Simulation summary

- B2 RhHf: vdW-DF-cx magnetic moment 0.0 μB per atom
- skutterudite Os$_4$LaSb$_{12}$: optB86b-vdW magnetic moment 0.0 μB per atom
- gamma′-Fe4N (space group Pm-3m): r2SCAN+rVV10 magnetic moment 2.2 μB per atom; vs lab value: saturation moment per atom 1.77 μB (γ′, antiperovskite, 0 K)
- CuAl2-type NiZr$_2$: PBE magnetic moment 0.0 μB per atom
- A15 Nb$_3$Ge: revPBE magnetic moment 0.0 μB per atom
- CrBr$_3$ (chromium bromide) (space group R$\bar{3}$): RPBE (remark: it relaxed far from the starting structure) magnetic moment 0.8 μB per atom; vs lab value: saturation moment per atom 0.75 μB (layered rhombohedral, magnetization)
- hexagonal Sc3In (space group P63/mmc): r2SCAN+D3 magnetic moment 0.5 μB per atom; vs lab value: saturation moment per atom 0.038 μB (approximate)
- EuIn$_2$As$_2$ (europium indium arsenide) (space group P6$_3$/mmc): r2SCAN magnetic moment 1.4 μB per atom; vs lab value: saturation moment per atom 1.38 μB (single crystal, in a saturating field, 2 K, magnetization isotherm)
- D022 Ni$_3$V (space group I4/mmm): r2SCANh magnetic moment 0.0 μB per atom
- Fe2P-type Pd$_2$Ge: r2SCAN+D3 magnetic moment 0.0 μB per atom
- hcp Y (space group P6$_3$/mmc): vdW-DF3-opt2 magnetic moment 0.0 μB per atom
- Heusler MnCo$_2$Ge: BLYP magnetic moment 1.2 μB per atom; vs lab value: saturation moment per atom 1.27 μB (magnetisation measurement)
- spinel Cr$_2$CdSe$_4$: r2SCAN magnetic moment 0.9 μB per atom; vs lab value: saturation moment per atom 0.8543 μB (magnetometry)
- Cr$_2$K$_3$P$_3$S$_{12}$ (space group P2$_1$/c): revPBE (remark: it relaxed far from the starting structure; in its own antiferromagnetic order) magnetic moment 0.0 μB per atom
- CsCl-type RhY: BLYP magnetic moment 0.0 μB per atom
- La$_3$Si$_2$ (lanthanum silicide) (space group P4/mbm): revPBE+D3 magnetic moment 0.0 μB per atom